Simulation summary

compound, symmetry, system, theory, remark, result, measured
ordered Ga0.25Al0.75N, "Pm, monoclinic", -, PBEsol+D3(BJ), -, volume 10.7 Å³/atom, -
WZ InP, -, -4.5% biaxial strain in the (10-10) plane, optB88-vdW, -, calculated minimum direct band gap 0.476 eV, "InP (P63mc): band gap = 1.42 eV (nanostructure, 300 K, photoluminescence)"
AsF3, "Pna2_1, orthorhombic", at 3 GPa, r2SCAN0+SOC, -, calculated minimum direct band gap 7.750 eV, -
ordered Mg0.5Zn0.5Te, "P-4m2, tetragonal", 4 + 4 superlattice, r2SCAN, -, calculated density 4.606 g cm⁻³; ⟨dNN⟩ 2.717 angstrom; unit-cell parameter a 4.431 angstrom; lattice parameter c 25.34 angstrom; Zn–neighbour distance averaged over the 4 closest atoms 2.668 angstrom; Mg–neighbour distance averaged over the 4 closest atoms 2.780 angstrom, -
NaLiMgS2 (sodium lithium magnesium sulfide), "P3m1, trigonal", -, PBEsol, without LO-TO splitting, highest phonon wavenumber at q = 0 (without LO–TO splitting) 403 cm⁻¹, -
BaSn2Te3 (barium tin telluride), "P-3m1, trigonal", on the lattice of SrSn2Te3, PBEsol, -, calculated bandgap 0.57 eV, -
Be2SnZn2Te5 (beryllium tin zinc telluride), "Imm2, orthorhombic", -, PET-OMat-S+D3(BJ) (machine-learned potential), -, volume 27.5 Å³/atom, -
ZrPbO4 (zirconium lead oxide), "Cmmm, orthorhombic", -, mTASK, -, me* 0.30 mₑ, -
In4N2PAs, "I-4, tetragonal", -1.5% biaxial strain in the (001) plane, r2SCAN, -, lowest zone-center optical phonon frequency (negative if imaginary) 71.74 cm⁻¹, -
Hf3SnO8 (hafnium tin oxide), "P-43m, cubic", -, HSE06, -, lowest zone-center optical phonon frequency (negative if imaginary) 112.7 cm⁻¹, -
HfZrCSb, P-6m2, -, PET-OMat-S (machine-learned potential), -, bulk modulus 137 GPa, -
SrZn2GeSi, "I4mm, tetragonal", -, r2SCAN, -, formation energy -0.39 eV/atom, -
LiGaTe2 (lithium gallium telluride), "P3m1, trigonal", -, r2SCAN+rVV10, doubtful, DOS within ~0.2 eV of EF 0.249 states/eV per atom, -
Ti3Ir2Ga3 intermetallic, "P-62m, hexagonal", -, PBEsol, -, DOS within ~0.4 eV of EF 0.515 states/eV per atom, -
Mg2NiZn intermetallic, "Fm-3m, cubic", -, PET-OMat-S (machine-learned potential), without LO-TO splitting, highest phonon wavenumber at q = 0 (without LO–TO splitting) 277 cm⁻¹, -
NaCl-type SrO, -, "+1.6% biaxial strain in the (001) plane, other dimensions held", HSE06, -, calculated bandgap 4.71 eV, unstrained SrO (Fm-3m): band gap = 5.7 eV
Y2CBr2, "R-3m, rhombohedral", +3.6% shear strain between [11-20] and [0001], PET-MAD-S 1.6+D3(BJ) (machine-learned potential), -, lowest zone-center optical phonon frequency (negative if imaginary) 79.08 cm⁻¹, -
LaIr intermetallic, "P6_3/mmc, hexagonal", -, r2SCAN, -, ab-plane ρ × λ 28.50 10⁻¹⁶ Ω m²; out-of-plane (c-axis) ρλ product 24.02 10⁻¹⁶ Ω m², -
CoCu2In2 intermetallic, "P3m1, trigonal", -, PBEsol, -, lowest zone-center optical phonon frequency (negative if imaginary) 97.32 cm⁻¹, -
FeOsC8O8, "C2/m, monoclinic", -, DSH, -, calculated bandgap 4.68 eV, -
NaLi2N (sodium lithium nitride), "I-4m2, tetragonal", -, HSE06, -, calculated bandgap 0.83 eV, -
CaI2 (calcium iodide), "P-62m, hexagonal", -, DD-RSH-CAM+SOC, -, calculated minimum direct band gap 4.410 eV, -
RbNaCdO2 (rubidium sodium cadmium oxide), "C2/m, monoclinic", -, LDA, -, harmonic average of the effective mass of holes over crystal directions 2.494 mₑ, -
Al2NP, "Pmc2_1, orthorhombic", -3% biaxial strain in the (010) plane, PET-OMat-S (machine-learned potential), -, "orientation-averaged phonon thermal conductivity at 300 K 47.80 W/mK; κl,avg (300 K, no isotope scattering) 47.81 W/mK", -
NaSrSeCl, "R3m, rhombohedral", -, PBEsol, -, formation energy -1.85 eV/atom, -
Hg4SeS3, P-43m, -, PET-OMat-S (machine-learned potential), -, "orientation-averaged phonon thermal conductivity at 300 K 1.042 W/mK; κl,avg (300 K, no isotope scattering) 1.045 W/mK", -
Sc4TiO8 (scandium titanium oxide), "C2/m, monoclinic", -1.5% biaxial strain in the (010) plane, PBEsol, -, volume 11.7 Å³/atom, -
AgTlTe, Pnma, -, PET-OMat-S (machine-learned potential), -, volume 29.0 Å³/atom, volume = 27.63 Å³/atom (diffraction)
LiInO2 (lithium indium oxide), "I-42d, tetragonal", -, BLYP, -, calculated minimum direct band gap 1.755 eV, -
ordered Hf0.5Zr0.5Rh3, "P4/mmm, tetragonal", -, BEEF-vdW, -, formation energy -0.73 eV/atom, -
Fe7Al2 intermetallic, "P-3m1, trigonal", at 3 GPa, PBEsol, -, net magnetization 1.48 Bohr magnetons per atom, -
CsRb2NbSe3Te, "Cm, monoclinic", -, r2SCAN+SOC, -, volume 40.1 Å³/atom, -